First-principles data

Sc2Al3BN6 (Cm) was studied in r²SCAN, where its density equals 3.418 g/cm³, its mean distance to the nearest neighbour equals 1.810 Å, its lattice constant a equals 11.43 Å, its lattice constant b equals 3.157 Å, its lattice constant c equals 7.288 Å and its β of the conventional cell equals 100.9 °.

As measured, unstrained RuO2 (P42/mnm) has a volume of 10.46 Å³/atom (diffraction). rutile-type ruthenium dioxide (+2% (001) biaxial strain) was studied in GGA-PBEsol, where its volume equals 10.5 Å³/atom.

ordered PtS$_{0.5}$Se$_{1.5}$ (P2$_1$/m) was studied in rev-vdW-DF2, where its volume equals 20.0 Å³/atom.

Within GGA-PBEsol, ordered In$_{0.5}$Ga$_{0.5}$AlO$_3$ (R3) (+1% [0001] uniaxial strain) is found to have an energy relative to the unstrained cell of 0.807 meV/atom and a uniaxial stress, positive in tension of 2.853 GPa.

Ga$_2$AlN$_3$ (P3m1) was studied in GGA-PBE, where its mean electron effective mass equals 0.21 m_e.

K$_2$CoP$_2$O$_7$ (P$\bar{4}$2$_1$m) was studied in PBE+U, where its largest spin moment on one atom equals 2.730 μB.

ordered InGa$_{0.5}$Al$_{0.5}$O$_3$ (P$\bar{6}$m2) was studied in GGA-PBEsol, where its shear modulus (Hill average) equals 83.31 GPa, its Young's modulus (Hill average) equals 218.3 GPa, its elastic constant C11 equals 289.4 GPa, its elastic constant C12 equals 152.6 GPa and its elastic constant C13 equals 136.0 GPa.

Hg6S5Se (P3m1) was studied in LAK (remark: doubtful: it includes the strain energy of another functional's geometry), where its formation energy equals -0.04 eV/atom.

Within GGA-PBEsol, NbRuN$_2$ (P$\bar{6}$) (pressure: 1.5 GPa) is found to have a density of states within about 0.4 eV of the Fermi level of 0.627 states/eV per atom.

Within PET-OMat-S (machine-learned potential), CoCdCr$_4$O$_8$ (F$\bar{4}$3m) (remark: not the ground state) is found to have a volume of 11.5 Å³/atom.

Within GGA-PBE, AuAlCr4S8 (F-43m) (spins alternating (001) planes) is found to have a net magnetic moment of 0.00 μB/atom.

Sr2HfTiO6 (P4/mmm) (-0.5% biaxial strain in the (100) plane) was studied in CHGNet 0.3.0 (machine-learned potential), where its energy relative to the unstrained cell equals 0.651 meV/atom and its mean in-plane stress, positive in tension equals -1.594 GPa.

Within MACE-MPA-0 (machine-learned potential), K$_2$TaBiO$_6$ (P4/mmm) is found to have a shear modulus (Hill average) of 80.12 GPa, a Young's modulus (Hill average) of 193.7 GPa, an elastic constant C11 of 270.4 GPa, an elastic constant C12 of 42.02 GPa, an elastic constant C13 of 29.42 GPa and an elastic constant C33 of 255.7 GPa.

Measurements on YTaO4 (M' monoclinic, P2/c) find a = 5.295, b = 5.46, c = 5.108 Å (300 K, P2/a setting, powder XRD, on the paper's own axes) and a density of 7.55 g/cm³ (lightly doped phosphor). Within GGA-PBEsol, M'-yttrium tantalate (P2/c) (-1.2% (001) biaxial strain) is found to have a lattice constant a of 5.043 Å, a lattice constant b of 5.357 Å, a lattice constant c of 5.328 Å, a density of 7.752 g/cm³, a mean distance to the nearest neighbour of 1.974 Å and a shortest distance from Y to its first shell of neighbours of 2.282 Å.

PtNi$_3$Si$_8$ (R$\bar{3}$m) was studied in GGA-PBE, where its volume equals 14.2 Å³/atom.

YAlN2 (P3m1) was studied in PET-OMat-S (machine-learned potential), where its elastic constant C44 equals 39.04 GPa, its Poisson's ratio (Hill average) equals 0.356, its longitudinal speed of sound in a polycrystal equals 6.677 km/s, its transverse speed of sound in a polycrystal equals 3.154 km/s and its elastic Debye temperature equals 433.4 K.